Calculated properties

1. ZrSiC2 (space group P3m1): SevenNet-l3i5 (machine-learned potential) energy of formation 0.0 eV per atom
2. ordered AlP₀.₇₅As₀.₂₅ (space group Amm2, No. 38), +1% (001) biaxial strain: DFT-PBE (remark: without LO-TO splitting) top optical phonon 413 cm⁻¹
3. CuAu-ordered GaSb₀.₅As₀.₅ (space group P4̄m2, No. 115): PW91 volume 27 Å³ per atom
4. Li₂MnV₃O₈ (space group P6₃mc, No. 186), shear strain of +1.5% between the [11̄00] and [0001] directions: DFT-PBE largest spin moment on one atom 3.626 μB, energy relative to the unstrained cell 0.155 meV/atom, shear stress 0.248 GPa
5. Pb₄Nb₂O₉ (space group P3̄m1, No. 164), pressurized to 2 GPa: SCAN hole mass (harmonic mean over directions) 1.588 m_e
6. ordered Si₀.₅Ge₀.₅ (space group I4̄m2, No. 119), -0.8% (001) biaxial strain: DFT-PBEsol lowest optical phonon at the zone centre (negative if imaginary) 81.38 cm⁻¹
7. ordered BaZr₀.₅Ti₀.₅O₃ (space group P4mm, No. 99): HSE03 computed smallest direct gap 3.838 eV
8. Os₃NiSb₃As₅ (space group Pm, No. 6), -3% (001) biaxial strain: DFT-PBE longest distance from As to its first shell of neighbours 2.646 Å, strain normal to the (001) plane 1.514 %
9. LaYAl2O6 (space group P4/mmm), at 20 GPa: DFT-PBEsol mean electron mass 0.46 electron masses
10. ZrPCl (space group P3m1, No. 156): PET-OMat-S+D3(BJ) (machine-learned potential) shear modulus (Hill average) 21.55 GPa, Young's modulus (Hill average) 53.43 GPa, elastic constant C11 109.0 GPa, elastic constant C12 25.67 GPa, elastic constant C13 10.90 GPa, elastic constant C33 38.32 GPa
11. FeCu₃ (space group P4/mmm, No. 123), +2.4% (001) biaxial strain: DFT-PBE net moment 0.0 μB per atom
12. ordered In₀.₅Ga₀.₅Bi (space group P4/mmm, No. 123): SevenNet-0 (machine-learned potential) (remark: without LO-TO splitting) top optical phonon 80 cm⁻¹
13. AgZnH2 (space group P4/mmm): DFT-PBEsol lowest optical phonon at the zone centre (negative if imaginary) -643.7 cm⁻¹
14. tetragonal ZrO₂, +3% strain along the [001] axis, no transverse cell relaxation: DFT-PBEsol lowest optical phonon at the zone centre (negative if imaginary) 84.69 cm⁻¹
15. orthorhombic Ba₂LaCu₃O₇, +1.5% (001) biaxial strain: PET-OMAD-S (machine-learned potential) energy relative to the unstrained cell 4.487 meV/atom, mean in-plane stress, positive in tension 3.450 GPa
16. Ba₂LaTaO₆ (space group R3̄, No. 148): MACE-MPA-0+D3(BJ) (machine-learned potential) (remark: without LO-TO splitting) top optical phonon 755 cm⁻¹
17. PbSiBi₂ (space group P3m1, No. 156): DFT-PBEsol density of states within about 0.2 eV of the Fermi level 0.282 states/eV per atom, mean Fermi velocity 6.593 10⁵ m/s
18. PbBi₂HfO₆ (space group R32, No. 155), pressurized to 6 GPa: WC hole mass (harmonic mean over directions) 0.693 m_e
19. fcc Ni: PBE+SOC density of states within about 0.2 eV of the Fermi level 1.671 states/eV per atom, mean Fermi velocity 2.769 10⁵ m/s, largest spin moment on one atom 0.670 μB [lab value: ordered moment 0.62 μB (for Ni, neutron scattering)]
20. CoV2RuO6 (space group R3): rSCAN (remark: doubtful) density of states within about 0.2 eV of the Fermi level 0.453 states/eV per atom, spin polarisation near the Fermi level 99.97 %, largest spin moment on one atom 2.523 μB
21. fcc La (space group Fm-3m): DFT-PBE volume 37 Å³ per atom [lab value: volume 37.30 Å³/atom (diffraction)]
22. Au₃Bi₃In₂Sn (space group P3m1, No. 156): DFT-PBE volume 27 Å³ per atom
23. Ti₅Nb (space group Pmmm, No. 47), -1.2% (010) biaxial strain: LDA (VWN) density of states within about 0.2 eV of the Fermi level 1.711 states/eV per atom
24. NbRu (space group Cmmm, No. 65): DFT-PBEsol density of states within about 0.2 eV of the Fermi level 1.203 states/eV per atom, mean Fermi velocity 4.491 10⁵ m/s, energy relative to the CsCl type structure 92.36 meV/atom